Zn2SSe (P1, triclinic), neutral zinc-on-selenium antisite (site 2 of 3), supercell of 36 atoms
functional: r2SCAN
largest local magnetic moment (spin contribution): 0.246 Bohr magnetons

WTa3S6Te2 (P1, triclinic), phosphorus-on-sulfur substitution (next to 2 Ta and 1 W), 1 out of 24
functional: HSE06+D3(BJ)
remark: doubtful: the cells may differ in a second way, such as a distortion that only some of them made, so their differences needn't come from the stated change
substitution energy: 2.12 eV

Mg3Ba (P6_3/mmc, hexagonal)
functional: HSE06
remark: doubtful: it includes the strain energy of another functional's geometry
E_form: 0.01 eV atom⁻¹

VMgO3 (Cmcm, orthorhombic), molybdenum-on-magnesium substitution, 25% Mo-doped
functional: HSE06
calculated occupied-unoccupied gap: 1.548 eV
total magnetization of the cell: 6 Bohr magnetons
largest local magnetic moment (spin contribution): 1.527 Bohr magnetons

Zn2CdSTe2 (Imm2, orthorhombic), chlorine-on-sulfur substitution, 1 out of 5
functional: HSE06
calculated maximum gap around the Fermi energy: 1.646 eV
calculated occupied-unoccupied gap: 0.000 eV

IrRh3 (I4/mmm), (100) surface, 7.6 Å film
functional: r2SCAN
WF: 5.25 eV

CuNi2 (I4_1/amd, tetragonal), (0 0 1) face, 15.7 Å thick
functional: PET-OMat-S (machine-learned potential)
surface energy σ: 2.05 J m-2

HgCd2S3 (Imm2, orthorhombic)
functional: PBEsol
volume per atom: 25.0 Å^3/atom

In5La3 (Cmcm, orthorhombic)
functional: r2SCAN
density of states N(E) averaged over approximately EF ± 0.4 eV: 0.686 states/eV per atom

TiGe2 (titanium digermanide) (P6_222, hexagonal)
functional: HISS
volume per atom: 15.4 Å^3/atom
experimental value: TiGe2 (Fddd): volume 15.97 Å³/atom (diffraction)

Co6Nb5Ta2 (R-3m, rhombohedral)
functional: HSE06
calculated Eg: 0.00 eV

Al5Ga2BAs8 (Fmm2, orthorhombic), neutral aluminum-on-arsenic antisite (site 1 of 4), supercell of 32 atoms
functional: HSE06
calculated maximum gap around the Fermi energy: 0.690 eV
calculated occupied-unoccupied gap: 0.000 eV

SnGaMg5 (P4/mmm, tetragonal), neutral gallium-on-tin antisite, supercell of 28 atoms
functional: r2SCAN
average outward displacement of the defect's nearest neighbors: -0.070 Å
largest atomic shift in the host crystal: 0.113 Å

Mo3Ta5 (Pmm2, orthorhombic), tungsten-on-molybdenum substitution (next to 2 Mo and 6 Ta), 1 out of 12
functional: TM
remark: doubtful: it includes the strain energy of another functional's geometry
substitution energy: 0.17 eV

LaK2RbI6 (R3, rhombohedral), neutral vacancy on the potassium sublattice (site 1 of 2), 30-atom supercell, referenced to the pure elements
functional: SCAN+rVV10
remark: doubtful: it includes the strain energy of another functional's geometry
defect formation enthalpy ΔHf: 4.68 eV

HfTiCN (P4/mmm, tetragonal), (1 1 0) face, 11.0 Å thick
functional: PBEsol
density of states N(E) averaged over approximately EF ± 0.2 eV: 0.257 states/eV per atom